DFT results

Ti2S3Se [P-3m1]; PBE+D3(BJ); density of states within about 0.4 eV of the Fermi level 0.260 states/eV per atom
AuCuSn2 [P-3m1]; PBE; energy of formation -0.04 eV per atom
MgSnSTe [P4/mmm]; TPSS; density of states within about 0.2 eV of the Fermi level 0.077 states/eV per atom
ordered Na0.5K0.5Ta0.5Nb0.5O3 [R3]; SevenNet-l3i5 (machine-learned potential) (remark: doubtful); shear modulus (Hill average) 29.28 GPa; Young's modulus (Hill average) 81.98 GPa; elastic constant C11 229.2 GPa; elastic constant C12 107.5 GPa; elastic constant C13 86.59 GPa; elastic constant C33 214.4 GPa
SnS, freestanding sheet, uniaxial ε = +1.6% along the shortest lattice translation; LDA; energy relative to the unstrained cell 0.900 meV/atom; uniaxial stress, positive in tension 0.457 N/m
Cs2AgSbI6 [P4/mmm]; PBE; energy of formation -0.91 eV per atom
ordered Hf0.25Zr0.5Ti0.25O2 [I-4], (001) plane strained biaxially by +3%; r²SCAN; theoretical band gap 3.59 eV
CSi9 [Imm2]; GFN1-xTB (tight binding); shear modulus (Hill average) 51.81 GPa; Young's modulus (Hill average) 131.7 GPa; Poisson's ratio (Hill average) 0.271; Vickers hardness (empirical estimate) 7.823 GPa; longitudinal speed of sound in a polycrystal 8.532 km/s; transverse speed of sound in a polycrystal 4.781 km/s
Ga2AlN3 [Imm2], +2% uniaxial strain along [010]; PBEsol+D3; hole mass (harmonic mean over directions) 0.478 m_e
TiSiCSn [R3m]; vdW-DF-cx; density of states within about 0.2 eV of the Fermi level 0.681 states/eV per atom; mean Fermi velocity 2.399 10⁵ m/s; spin polarisation near the Fermi level 11.41 %; largest spin moment on one atom 0.149 μB
ordered Ga0.75Al0.25P [Pmm2], +2.25% shear, axes [100] and [010]; PBEsol; energy relative to the unstrained cell 1.137 meV/atom; shear stress 0.802 GPa
SnWO5 [C2]; r²SCAN; mean electron mass 1.30 electron masses
HfSi3C4 [P3m1], on the lattice of TiSi3C4; GFN1-xTB (tight binding); theoretical smallest direct gap 1.420 eV
HfSiO4 [F-43m]; PBEsol (remark: doubtful); hole mass (harmonic mean over directions) 1.957 m_e
ordered Sc0.5In0.5N [Cmmm]; PET-OMat-S (machine-learned potential); transverse speed of sound in a polycrystal 4.141 km/s; elastic Debye temperature 592.6 K
delta-WN [P-6m2], (11-20) plane strained biaxially by -1.5%; PBEsol; volume 9.9 Å³ per atom [observed: unstrained WN (P-6m2): volume 10.23 Å³/atom (diffraction)]